At the hybrid DFT (HSE06) level, Ag2CuSbS4 (space group I-42m) shows a calculated VBM–CBM gap of 0.95 eV.
According to DFT (r2SCAN), S3 Sn1 Sr1 (space group Pnma, No. 62) has a calculated VBM–CBM gap of 1.11 eV.
At the hybrid DFT (HSE06) level, Ba3Si6O12N2 (space group P-3) shows a calculated VBM–CBM gap of 6.34 eV. Experiment gives it an optical gap of 5.25 eV (powder, Tauc plot with exponent 1/2, diffuse reflectance).
According to r2SCANh, ordered Sn$_{0.5}$Ge$_{0.5}$O$_{2}$ (space group P2$_{1}$/c, No. 14) has a calculated VBM–CBM gap of 2.99 eV.
According to HSEsol, Cd8 Mg4 S1 Te15 Zn4 (space group P1, No. 1) has a calculated VBM–CBM gap of 1.99 eV.
According to hybrid DFT (HSE06), Mo1 O6 Sb2 (space group P$\bar{1}$, No. 2) has a calculated VBM–CBM gap of 2.40 eV.
At the hybrid DFT (HSE06) level, Ca1 La2 Mn6 O24 Rh7 (space group R$\bar{3}$, No. 148) shows a calculated VBM–CBM gap of 1.01 eV.
According to hybrid DFT (HSE06), CaLaGa3O7 (space group Cmm2) has a calculated VBM–CBM gap of 5.02 eV.
At the hybrid DFT (HSE06) level, Ag2 Cd1 S3 Se1 Si1 (space group Cm, No. 8) shows a calculated VBM–CBM gap of 1.86 eV.
At the r2SCAN+rVV10 level, titanium(IV) selenide (TiSe$_{2}$) (space group R$\bar{3}$m, No. 166) (non-spin-polarized) shows a calculated VBM–CBM gap of 0.00 eV. In experiments on TiSe2 (1T, normal state (1x1x1), P-3m1), the band gap is 0.08 eV (300 K, ARPES).
At the hybrid DFT (HSE06) level, Au2 O8 Ra4 Sr1 (space group I4/mmm, No. 139) shows a calculated VBM–CBM gap of 2.47 eV.
At the B3LYP level, barium metatantalate (BaTa$_{2}$O$_{6}$) (space group P$\bar{3}$1m, No. 162) shows a calculated VBM–CBM gap of 6.20 eV. When BaTa2O6 (orthorhombic) is measured, the band gap is 4.1 eV.